DFT results

| Compound | Space group | System | lab value | Method | Mean atomic volume [Å³/atom] |
|---|---|---|---|---|---|
| aurous bromide | F4̄3m | - | AuBr (I41/amd): volume 27.85 Å³/atom (diffraction) | r²SCAN | 29.5 |
| ordered Si₀.₅Ge₀.₅ | P3m1 | - | - | PBE | 22.0 |
| Ba2ZrTiO6 | P4/mmm | - | - | PBEsol | 13.7 |
| TiMoN | I4₁md | biaxial ε_∥ = +1.6%, (001) plane | - | SevenNet-l3i5 (machine-learned potential) | 12.4 |
| TiIrO₃ | R3 | - | - | PET-OMat-S (machine-learned potential) | 11.0 |
| ZrMoO₅ | Pm | biaxial ε_∥ = -1%, (010) plane | - | MACE-MPA-0 (machine-learned potential) | 14.3 |
| SnGeSi₄N₈ | R3m | - | - | PET-MAD-S 1.6 (machine-learned potential) | 9.3 |
| Ta₂TiMoS₈ | Pmm2 | - | - | PBE+D3(BJ) | 18.3 |